Calculated properties

## scheelite-type calcium wolframate
r²SCAN results
static dielectric constant ε_0: 10.4
measured: static permittivity 10 (ceramic, microwave frequency, sintered 1150 C)

## witherite (barium carbonate) [Pnma, orthorhombic]
revTPSS results
E_form: -2.28 eV per atom
measured: formation enthalpy -1213 kJ/mol (witherite, 298 K)

## PrFe4P12 [Im-3]
r²SCAN+D3 results
E_form: -0.60 eV per atom

## trigonal Bi2Cl3Cs3I6 [P-3m1, trigonal], at the r2SCAN+rVV10 geometry
r²SCAN0 results
calculated band gap: 3.48 eV
measured: band gap 2.07 eV

## orthorhombic zinc germanium dinitride
BLYP results
unit-cell parameter a: 5.575 Å
unit cell dimension b: 6.567 Å
cell length c: 5.311 Å
measured: a = 6.45, b = 5.462, c = 5.193 Å (ordered orthorhombic, wurtzite-derived, powder X-ray diffraction, on the paper's own axes)

## tetragonal strontium iron arsenide [I4/mmm, tetragonal]
MS2 results
E_form: -0.56 eV per atom

## triclinic AgBiP2S6 [P-1, triclinic]
B3LYP results
remark: it relaxed far from the starting structure
average volume per atom: 40.2 Å^3/atom
measured: volume 21.67 Å³/atom (293 K, diffraction)

## L12 Fe3Pt
GGA-PBEsol results
remark: in its own antiferromagnetic order
magnetic moment: 0.00 μB per atom
measured: saturation moment per atom 2.24 μB (Cu3Au type, 0 K, ordered state)

## Be3Mn4Si3O12S [P-43n]
GGA-PBE results
calculated direct band gap: 2.60 eV

## monoclinic NiSO4·H2O [C2/c, monoclinic]
HSEsol results
elastic stiffness coefficient c33: 102 GPa
elastic stiffness coefficient c44: 38.4 GPa
elastic stiffness coefficient c66: 33.8 GPa

## cubic GaMo4S8 [F-43m, cubic]
B3LYP results
average volume per atom: 18.8 Å^3/atom
measured: volume 17.77 Å³/atom (diffraction)

## PbB4O7 [Pmn21]
MACE-MPA-0 (a learned potential that was trained on PBE), at its own relaxed structure and not DFT's results
average volume per atom: 8.8 Å^3/atom
measured: volume 8.58 Å³/atom (293 K, diffraction)

## hcp dysprosium [P63/mmc, hexagonal]
BEEF-vdW results
elastic stiffness coefficient c33: 86.7 GPa
elastic stiffness coefficient c44: 25.3 GPa
elastic stiffness coefficient c66: 25.2 GPa
measured: C33 78.71 GPa (hexagonal, single crystal, 298 K), C44 24 GPa (α, hcp, 300 K), C66 26.4 GPa (hexagonal, single crystal, 4.2 K)

## filled skutterudite Fe4LaSb12
vdW-DF3-opt2 results
average volume per atom: 22.4 Å^3/atom

## hexagonal Laves phase Al2Hf
MACE-MPA-0 (a learned potential that was trained on PBE), at its own relaxed structure and not DFT's results
E_form: -0.45 eV per atom

## chalcopyrite silver gallium ditelluride
GGA-PBE results
calculated direct band gap: 0.18 eV
measured: band gap 1.31 eV (chalcopyrite, 300 K, direct)

## AsCNb2 MAX phase [P63/mmc, hexagonal]
revPBE results
elastic stiffness coefficient c33: 330 GPa
elastic stiffness coefficient c44: 158 GPa
elastic stiffness coefficient c66: 107 GPa

## calcite-type VBO3 [R-3c]
MS2 results
magnetic moment: 0.40 μB per atom
measured: saturation moment per atom 0.362 μB (single crystal, static magnetisation)

## tetragonal silver gallium disulfide
r²SCAN results
remark: the highest of several in any direction
zone-centre longitudinal optic mode frequency: 390 cm^-1

## AlB2-type CrB2 [P6/mmm]
GGA-PBE results
E_form: -0.35 eV per atom
measured: formation enthalpy -30 kcal/mol, or -0.434 eV/atom (298 K)

## tetragonal Na3PS4 [P-421c]
PBE+D3 results
remark: the highest polar mode's
Γ-point TO mode frequency: 549 cm^-1

## BaGd2ZnO5 [Pnma]
revPBE+D3 results
Gd spin moment: 6.80 μ_B

## Cr2(SO4)3 [R-3]
rev-vdW-DF2 results
E_form: -1.55 eV per atom
measured: formation enthalpy -2931 kJ/mol, or -1.7871 eV/atom (298 K)

## body-centered cubic elemental barium
r²SCAN+rVV10 results
average volume per atom: 62.7 Å^3/atom
measured: volume 62.50 Å³/atom (5 K, diffraction)

## chalcopyrite silver indium disulfide
r²SCAN results
cohesive energy per atom: 3.37 eV per atom

## monoclinic potassium triborate [P21/c, monoclinic]
B3LYP results
E_form: -2.64 eV per atom
measured: K2B6O10 (phase not stated): formation enthalpy -1107.4 kcal/mol (polycrystal, 298 K, solution calorimetry)

## diaspore (aluminium oxide hydroxide) [Pnma, orthorhombic]
r²SCAN0 results
calculated band gap: 9.06 eV

## NdB6 [Pm-3m]
HSEsol results
E_form: -0.52 eV per atom
measured: formation enthalpy -327 kJ/mol (at 298 K)

## tetragonal CdI6Tl4 [P4/mnc, tetragonal], at the r2SCAN+rVV10 geometry
HSE06 results
calculated band gap: 2.61 eV
measured: band gap 2.8 eV (direct)

## wurtzite CdSe [P63mc]
r²SCAN+rVV10 results
remark: the highest of several in any direction
zone-centre longitudinal optic mode frequency: 207 cm^-1
measured: zone-centre LO phonon 211 cm⁻¹ (wurtzite, single crystal, A1)

## Cs2SnI6 [Fm-3m]
BEEF-vdW results
unit-cell parameter a: 12.196 Å
measured: a = 11.628 Å (cubic, powder, 298 K, XRD Rietveld refinement)

## hexagonal Mn3Sn [P63/mmc, hexagonal]
HSE06 results
bulk modulus B_0: 63 GPa
measured: bulk modulus 64.5 GPa (hexagonal kagome, antiferromagnetic, single crystal, 300 K, resonant ultrasound spectroscopy)